{"compound": "LaZn3Si2", "space_group": "P6/mmm", "method": "DFT (PBEsol)", "mean atomic volume [Å³/atom]": 18}
{"compound": "Janus SnSSe", "space_group": "P3m1", "system": "-0.5% biaxial strain in the (0001) plane", "method": "r2SCAN+D3(BJ)", "mean atomic volume [Å³/atom]": 24}
{"compound": "fcc Co", "method": "DFT (PBEsol)", "mean atomic volume [Å³/atom]": 10, "experiment": "volume = 11.13 Å³/atom (diffraction)"}
{"compound": "Co3NiSi8", "space_group": "C2/m", "system": "+1.5% biaxial strain in the (100) plane", "method": "DFT (PBEsol)", "mean atomic volume [Å³/atom]": 13}
{"compound": "tetragonal ordered Na0.5Li0.5FeP", "space_group": "P4mm", "system": "-1% (001) biaxial strain", "method": "DFT (PBEsol)", "mean atomic volume [Å³/atom]": 15}
{"compound": "monoclinic ordered GeS0.25Se0.25Te0.5", "space_group": "Pm", "method": "rev-vdW-DF2", "mean atomic volume [Å³/atom]": 25}
{"compound": "cubic MoRb2O4", "space_group": "Fd-3m", "method": "DFT-LDA", "mean atomic volume [Å³/atom]": 18, "experiment": "MoRb2O4 (C2/m): volume = 20.24 Å³/atom (diffraction)"}
{"compound": "Li7BiO6", "space_group": "R3", "method": "DFT (PBEsol)", "mean atomic volume [Å³/atom]": 10}
{"compound": "orthorhombic LaGaO3", "space_group": "Pnma", "method": "DFT (PBE)", "mean atomic volume [Å³/atom]": 12, "experiment": "volume = 11.78 Å³/atom (diffraction)"}
{"compound": "ZrSi2", "space_group": "Fddd", "method": "DFT (PBEsol)", "mean atomic volume [Å³/atom]": 16, "experiment": "ZrSi2 (Cmcm): volume = 16.71 Å³/atom (diffraction)"}
{"compound": "monoclinic PdRuGe2", "space_group": "P2_1", "method": "DFT (PBE)", "mean atomic volume [Å³/atom]": 15}
{"compound": "TbNi2B2", "space_group": "C2/c", "method": "DFT (PBE)", "mean atomic volume [Å³/atom]": 12, "experiment": "volume = 12.12 Å³/atom (diffraction)"}
{"compound": "AlGa3O6", "space_group": "Cm", "method": "DFT (PBE)", "mean atomic volume [Å³/atom]": 11}
{"compound": "O2-LiCoO2", "space_group": "P63mc", "system": "-2.25% biaxial strain in the (0001) plane", "method": "DFT (PBEsol)", "mean atomic volume [Å³/atom]": 8, "experiment": "unstrained LiCoO2 (R-3m): volume = 8.04 Å³/atom (298 K, diffraction)"}
{"compound": "hexagonal MoW2NbS8", "space_group": "P-6m2", "method": "GFN1-xTB (tight binding)", "mean atomic volume [Å³/atom]": 17}
{"compound": "tetragonal Al2GaSbAs2", "space_group": "I-4m2", "system": "at p = 6 GPa", "method": "r2SCAN+D3(BJ)", "mean atomic volume [Å³/atom]": 23}
{"compound": "Ti2MoCu3", "space_group": "P3m1", "system": "at 15 GPa", "method": "DFT (PBEsol)", "mean atomic volume [Å³/atom]": 13}
{"compound": "trigonal PbGe2Se3", "space_group": "P-3m1", "system": "+1.6% (0001) biaxial strain", "method": "MACE-MPA-0 (machine-learned potential)", "mean atomic volume [Å³/atom]": 25}
{"compound": "Hf3S4Se2", "space_group": "P-3m1", "method": "optB88-vdW", "mean atomic volume [Å³/atom]": 23}
{"compound": "orthorhombic ordered Zr0.375Ti0.625Si", "space_group": "Pmm2", "system": "at p = 6 GPa", "method": "DFT (PBE)", "mean atomic volume [Å³/atom]": 15}
{"compound": "cubic ZrHfLaNaO6", "space_group": "F-43m", "method": "DFT (PBE)", "mean atomic volume [Å³/atom]": 14}
{"compound": "In2PAs", "space_group": "P-4m2", "system": "+2% uniaxial strain along [100]", "method": "DFT (PBE)", "mean atomic volume [Å³/atom]": 28}
{"compound": "tetragonal TaInCa2O6", "space_group": "I4/m", "method": "r2SCAN meta-GGA", "mean atomic volume [Å³/atom]": 13}
{"compound": "Bi4Se3Te3", "space_group": "Cm", "method": "DFT-LDA", "mean atomic volume [Å³/atom]": 30}